Formula  Space group  System  experiment  Functional  Remark  Result
TiTa4VC4  C2/m  (001) biaxial strain, ε = +1%  -  PET-OMat-S (machine-learned potential)  -  cell volume per atom 12.4 Å^3/atom
BaSnZr2O6  P4/mmm  P = 8 GPa  -  MACE-MPA-0 (machine-learned potential)  -  cell volume per atom 14.4 Å^3/atom
zirconium nitride  P6_3/mmc  initial symmetry P-3m1  -  PET-OMAD-S (machine-learned potential)  -  ΔE relative to P63/mmc 0.00 meV per atom
HfSeTe  -  freestanding sheet, +3% in-plane biaxial strain  -  WC  -  ionization energy 4.82 eV
ordered AlP0.25As0.75  Cm  (001) biaxial strain, ε = -1.5%  -  DFT-PBEsol  -  static dielectric constant 11.2
Cd3Be3S5Se  P3m1  under uniaxial strain of +1% in the [0001] direction  -  DFT-r2SCAN  -  cell volume per atom 20.2 Å^3/atom
RuNi  P4/mmm  -  -  DFT (LDA)  -  lowest optical phonon frequency at Γ (imaginary shown as negative) 185.4 cm⁻¹
WSiC2  Cm  -  -  DFT-r2SCAN  doubtful: the average over energy may be far from the value at the Fermi level itself, and can even change the other way  near-Fermi-level density of states (DOS, window half-width ≈ 0.4 eV) 0.321 states/eV per atom
platinum  -  P = 10 GPa  Pt (Fm-3m) at ambient pressure: band gap 0 eV (a metal, no gap)  rSCAN  -  calculated Eg 0.00 eV
CdHgZn2S4  Cm  -3% biaxial strain in the (100) plane  -  AM05  -  harmonic mean of the directional hole effective masses 0.313 m0; strain-induced change in total energy 13.71 meV per atom; avg. in-plane stress (+ = tension) -3.303 GPa
Sn2S3Se  Cm  at 1.5 GPa  -  PBE+D3(BJ)  -  cell volume per atom 22.3 Å^3/atom
VZn2Ge  P4/mmm  -  -  DFT-PBE  -  cell volume per atom 14.5 Å^3/atom
ordered CrSe0.5Te0.5  Pmn2_1  under uniaxial strain of +1.6% in the [100] direction  -  DFT (LDA)  -  near-Fermi-level density of states (DOS, window half-width ≈ 0.2 eV) 0.694 states/eV per atom; highest spin moment of any atom 3.668 μB
MgScCH  P4/mmm  -  -  DFT-PBE  -  cell volume per atom 11.7 Å^3/atom
cubic CsPbF3  Pm-3m  +0.75% biaxial strain in the (001) plane  unstrained CsPbF3 (Pm-3m): volume 22.12 Å³/atom (diffraction)  DFT (LDA)  -  cell volume per atom 21.5 Å^3/atom
ordered Ba0.5Ca0.5Hf0.5Ti0.5O3  I-4  P = 10 GPa  -  DFT (LDA)  -  lattice constant a 5.448 Å; c-axis lattice parameter 7.948 Å; mass density 7.036 g/cm³; mean NN distance 2.054 Å; shortest Ti–neighbor distance in the first coordination shell 1.923 Å; distance from Ti to its farthest first-shell neighbor 1.941 Å